According to PET-OMat-S (machine-learned potential), double perovskite WCdBa2O6 (No. 225) (remark: without LO-TO splitting) has an ω_max(Γ) of 804 cm-1. Experimentally, it has a highest zone-centre phonon of 845 cm⁻¹ (powder, Raman).
According to PET-OMat-S (machine-learned potential), Sn5Si3 (P-43m) (remark: without LO-TO splitting) has an ω_max(Γ) of 316 cm-1.
According to DFT-PBEsol, ordered Ti0.5Hf0.5B (No. 38) (remark: without LO-TO splitting) has an ω_max(Γ) of 706 cm-1.
At the rVV10 level, ZrSn2S5Se (P3m1) (-0.8% biaxial strain in the (0001) plane) (remark: without LO-TO splitting) shows an ω_max(Γ) of 332 cm-1.
At the PET-OMat-S (machine-learned potential) level, AlInAg2S2Se2 (No. 5) (remark: without LO-TO splitting) shows an ω_max(Γ) of 402 cm-1.
At the MACE-MPA-0 (machine-learned potential) level, TaVTi4Ga2 intermetallic (No. 139) (on the lattice of TaVMn4Ga2) (remark: without LO-TO splitting) shows an ω_max(Γ) of 368 cm-1.
At the DFT-PBEsol level, B2 PtAl (No. 221) (remark: without LO-TO splitting) shows an ω_max(Γ) of 225 cm-1.
At the DFT-PBEsol level, Al2In3P4Sb (No. 44) (on the lattice of In3Al2As4Sb) (remark: without LO-TO splitting) shows an ω_max(Γ) of 369 cm-1.
At the DFT-PBEsol level, Ru7Pd intermetallic (No. 229) (remark: without LO-TO splitting) shows an ω_max(Γ) of 241 cm-1.
According to PET-MAD-S 1.6 (machine-learned potential), PtV3GeSi3 (No. 99) (remark: without LO-TO splitting) has an ω_max(Γ) of 351 cm-1.
At the DFT (r2SCAN) level, W4La2SiGe3C2 (No. 107) (+1.6% uniaxial strain along [110]) (remark: without LO-TO splitting) shows an ω_max(Γ) of 737 cm-1.
At the SevenNet-0 (machine-learned potential) level, Pd2B (palladium boride) (No. 12) (remark: doubtful: it relaxed to a cell whose proportions differ from the given one's by over 8%; without LO-TO splitting) shows an ω_max(Γ) of 523 cm-1.
According to DFT-PBEsol, MgCN2 (No. 194) (at 3 GPa) (remark: without LO-TO splitting) has an ω_max(Γ) of 2302 cm-1.
According to DFT (r2SCAN), MgPb3Se2Te2 (No. 160) (remark: without LO-TO splitting) has an ω_max(Γ) of 212 cm-1.
According to DFT-PBEsol, CaZn2GaAl intermetallic (No. 119) (remark: without LO-TO splitting) has an ω_max(Γ) of 246 cm-1.
At the DFT-PBEsol level, ordered Ba0.75Sr0.25 (No. 65) (remark: without LO-TO splitting) shows an ω_max(Γ) of 86 cm-1.
According to MACE-MPA-0 (machine-learned potential), YAuSi (P63mc) (remark: without LO-TO splitting) has an ω_max(Γ) of 274 cm-1.
According to DFT (r2SCAN), PbMg2SiPAs3 (No. 1) (remark: without LO-TO splitting) has an ω_max(Γ) of 439 cm-1.
According to DFT (r2SCAN), In2Al2PAs3 (P3m1) (-2.4% biaxial strain in the (10-10) plane) (remark: without LO-TO splitting) has an ω_max(Γ) of 447 cm-1.
At the DFT (r2SCAN) level, Hg3BeS2Se2 (No. 42) (+1% biaxial strain in the (001) plane) (remark: without LO-TO splitting) shows an ω_max(Γ) of 519 cm-1.
At the DFT-PBEsol level, AlCdSbSe (No. 160) (-2% biaxial strain in the (0001) plane) (remark: without LO-TO splitting) shows an ω_max(Γ) of 344 cm-1.
At the DFT (r2SCAN) level, AuNaRb3ICl2 (No. 6) (remark: without LO-TO splitting) shows an ω_max(Γ) of 151 cm-1.
At the hybrid DFT (HSE06) level, ZrPtNi4 intermetallic (No. 216) (at 5 GPa) (remark: without LO-TO splitting) shows an ω_max(Γ) of 390 cm-1.
At the DFT-PBEsol level, TiSiO4 (No. 65) (+4.5% shear strain between [010] and [001]) (remark: without LO-TO splitting) shows an ω_max(Γ) of 850 cm-1.
At the DFT (r2SCAN) level, ordered Cs0.5Rb0.5I (No. 123) (remark: without LO-TO splitting) shows an ω_max(Γ) of 77 cm-1.
According to rVV10, PdS2Cl6 (No. 2) (at 4 GPa) (remark: without LO-TO splitting) has an ω_max(Γ) of 467 cm-1.
According to hybrid DFT (HSE06), CaZnSn intermetallic (No. 186) (remark: without LO-TO splitting) has an ω_max(Γ) of 223 cm-1.
According to DFT-PBEsol, Ti3Li intermetallic (No. 123) (remark: without LO-TO splitting) has an ω_max(Γ) of 333 cm-1.
At the DFT-PBEsol level, NiCuTe (F-43m) (-1% biaxial strain in the (001) plane) (remark: without LO-TO splitting) shows an ω_max(Γ) of 230 cm-1.
At the DFT-PBEsol level, Ba3Ga2O6 (barium gallium oxide) (No. 139) (on the lattice of Sr3Ga2O6) (remark: without LO-TO splitting) shows an ω_max(Γ) of 671 cm-1.
At the PET-OMat-S (machine-learned potential) level, CoNiAgIr intermetallic (No. 25) (on the lattice of CoNiAgCu) (remark: without LO-TO splitting) shows an ω_max(Γ) of 292 cm-1.
According to DFT-PBEsol, WRh intermetallic (No. 51) (+2.4% biaxial strain in the (010) plane, other dimensions held) (remark: without LO-TO splitting) has an ω_max(Γ) of 190 cm-1.